{"formula": "CsTlCl₃", "sg": "Pm3̄m", "xc": "PBE", "density of states within about 0.2 eV of the Fermi level [states/eV per atom]": 0.214}
{"formula": "TiGeSi", "sg": "C2/c", "case": "+0.8% biaxial strain in the (001) plane", "xc": "PBE", "density of states within about 0.2 eV of the Fermi level [states/eV per atom]": 0.358}
{"formula": "Li₂AgBi", "sg": "F4̄3m", "case": "+0.5% uniaxial strain along [001]", "xc": "PBEsol", "density of states within about 0.2 eV of the Fermi level [states/eV per atom]": 0.068, "energy relative to the unstrained cell [meV/atom]": 0.009, "uniaxial stress, positive in tension [GPa]": 0.054}
{"formula": "Ag₂AuSn", "sg": "P3m1", "xc": "r2SCAN", "remark": "doubtful", "density of states within about 0.2 eV of the Fermi level [states/eV per atom]": 0.290}
{"formula": "B2 LiPd", "xc": "PBE", "density of states within about 0.2 eV of the Fermi level [states/eV per atom]": 0.328, "mean Fermi velocity [10⁵ m/s]": 7.920, "shear modulus (Hill average) [GPa]": 29.63, "Young's modulus (Hill average) [GPa]": 78.46, "elastic constant C11 [GPa]": 96.88, "elastic constant C12 [GPa]": 62.91}
{"formula": "PtCu", "sg": "P3m1", "case": "+0.75% biaxial strain in the (0001) plane", "xc": "LDA", "density of states within about 0.2 eV of the Fermi level [states/eV per atom]": 0.553, "energy relative to the unstrained cell [meV/atom]": 2.022, "mean in-plane stress, positive in tension [GPa]": 3.259}
{"formula": "SnPtSe₄", "sg": "C2/m", "case": "+1.2% biaxial strain in the (100) plane", "xc": "LDA", "density of states within about 0.2 eV of the Fermi level [states/eV per atom]": 0.186}
{"formula": "PtNi3Al4", "sg": "R3", "case": "-0.5% uniaxial strain along [0001]", "xc": "PBEsol", "remark": "doubtful", "density of states within about 0.2 eV of the Fermi level [states/eV per atom]": 0.256}
{"formula": "Sn₂CGe", "sg": "P3m1", "xc": "PBEsol", "density of states within about 0.2 eV of the Fermi level [states/eV per atom]": 0.174}
{"formula": "Hf₂NbN₃", "sg": "P3̄m1", "xc": "revPBE", "density of states within about 0.2 eV of the Fermi level [states/eV per atom]": 0.325}
{"formula": "rutile VO2", "sg": "P42/mnm", "xc": "r2SCAN", "density of states within about 0.2 eV of the Fermi level [states/eV per atom]": 0.432, "spin polarisation near the Fermi level [%]": 100, "largest spin moment on one atom [μB]": 1.107}
{"formula": "MnCu", "sg": "R3̄m", "xc": "PBEsol", "remark": "doubtful", "density of states within about 0.2 eV of the Fermi level [states/eV per atom]": 1.175, "mean Fermi velocity [10⁵ m/s]": 3.337}
{"formula": "Cs2AgPBr6", "sg": "P4/mmm", "case": "on the lattice of Cs2AuPBr6", "xc": "PBEsol", "density of states within about 0.2 eV of the Fermi level [states/eV per atom]": 0.139}
{"formula": "face-centered cubic Al", "case": "started as I4/mmm", "xc": "PBE", "density of states within about 0.2 eV of the Fermi level [states/eV per atom]": 0.385, "mean Fermi velocity [10⁵ m/s]": 14.84, "shear modulus (Hill average) [GPa]": 32.95, "Young's modulus (Hill average) [GPa]": 86.78, "elastic constant C11 [GPa]": 116.3, "elastic constant C12 [GPa]": 60.31, "lab value": "shear modulus 25.5 GPa (293 K, 99.99% purity), Young's modulus 69 GPa (bulk), C11 106.43 GPa (fcc, single crystal, 300 K, adiabatic), C12 61 GPa (face-centred cubic, literature experiment)"}
{"formula": "body-centered cubic Ta", "xc": "r2SCAN+rVV10", "density of states within about 0.2 eV of the Fermi level [states/eV per atom]": 1.246, "mean Fermi velocity [10⁵ m/s]": 6.221, "Drude plasma energy (mean over directions) [eV]": 8.901, "resistivity times mean free path, ρλ (mean over directions) [10⁻¹⁶ Ω m²]": 4.311, "lab value": "plasma energy 6.2 eV"}
{"formula": "ZrTi₂Si₂Ge", "sg": "Cmmm", "case": "at 10 GPa", "xc": "PBEsol", "density of states within about 0.2 eV of the Fermi level [states/eV per atom]": 0.498}
{"formula": "TaVSe₅", "sg": "I4mm", "xc": "optB86b-vdW", "density of states within about 0.2 eV of the Fermi level [states/eV per atom]": 0.667, "spin polarisation near the Fermi level [%]": 4.99, "largest spin moment on one atom [μB]": 0.186}
{"formula": "La2BiAlO6", "sg": "P4/mmm", "xc": "PBEsol", "remark": "doubtful", "density of states within about 0.2 eV of the Fermi level [states/eV per atom]": 0.301}
{"formula": "GeSiCSn", "sg": "Pmm2", "xc": "rSCAN", "density of states within about 0.2 eV of the Fermi level [states/eV per atom]": 0.247, "mean Fermi velocity [10⁵ m/s]": 8.789}
{"formula": "Heusler TiCo₂Sn", "xc": "r2SCAN", "remark": "doubtful", "density of states within about 0.2 eV of the Fermi level [states/eV per atom]": 0.210, "spin polarisation near the Fermi level [%]": 99.27}
{"formula": "LiC6", "sg": "P6/mmm", "case": "-3% biaxial strain in the (0001) plane", "xc": "GFN1-xTB (tight binding)", "density of states within about 0.2 eV of the Fermi level [states/eV per atom]": 0.175, "energy relative to the unstrained cell [meV/atom]": 60.26, "mean in-plane stress, positive in tension [GPa]": -40.29}
{"formula": "B27 TiSi", "case": "+3% uniaxial strain along [001]", "xc": "PBEsol", "density of states within about 0.2 eV of the Fermi level [states/eV per atom]": 0.350}
{"formula": "InGaPSb", "sg": "P3m1", "case": "+2% biaxial strain in the (0001) plane", "xc": "PBEsol", "density of states within about 0.2 eV of the Fermi level [states/eV per atom]": 0.142, "energy relative to the unstrained cell [meV/atom]": 6.524, "mean in-plane stress, positive in tension [GPa]": 1.952, "mean Fermi velocity [10⁵ m/s]": 3.199}
{"formula": "cubic LaNiO₃", "case": "at 3 GPa", "xc": "rSCAN", "remark": "doubtful", "density of states within about 0.2 eV of the Fermi level [states/eV per atom]": 0.220}
{"formula": "PtCoSi₂", "sg": "Pmn2₁", "xc": "PBEsol", "density of states within about 0.2 eV of the Fermi level [states/eV per atom]": 0.202}
{"formula": "Hf₄PtCd", "sg": "C2/m", "xc": "PBEsol", "density of states within about 0.2 eV of the Fermi level [states/eV per atom]": 0.608}
{"formula": "BaAu5", "sg": "P6/mmm", "xc": "r2SCAN+D3(BJ)", "density of states within about 0.2 eV of the Fermi level [states/eV per atom]": 0.446}
{"formula": "Ta₂Mo₂CN₃", "sg": "C2/m", "xc": "PBEsol", "density of states within about 0.2 eV of the Fermi level [states/eV per atom]": 0.221}
{"formula": "In₅P₃Bi₂", "sg": "I4̄m2", "case": "on the lattice of In5P3Sb2", "xc": "PBEsol", "remark": "doubtful", "density of states within about 0.2 eV of the Fermi level [states/eV per atom]": 0.027}
{"formula": "CsCl-type AuMg", "case": "+1.2% uniaxial strain along [001]", "xc": "revPBE+D3(BJ)", "density of states within about 0.2 eV of the Fermi level [states/eV per atom]": 0.275, "mean Fermi velocity [10⁵ m/s]": 13.47, "energy relative to the unstrained cell [meV/atom]": 0.050, "uniaxial stress, positive in tension [GPa]": 0.376}
{"formula": "Ti₂HfCN₂", "sg": "P3m1", "xc": "WC", "density of states within about 0.2 eV of the Fermi level [states/eV per atom]": 0.356}
{"formula": "LaAg₂", "sg": "P6/mmm", "xc": "PBEsol", "density of states within about 0.2 eV of the Fermi level [states/eV per atom]": 0.904, "mean Fermi velocity [10⁵ m/s]": 4.056}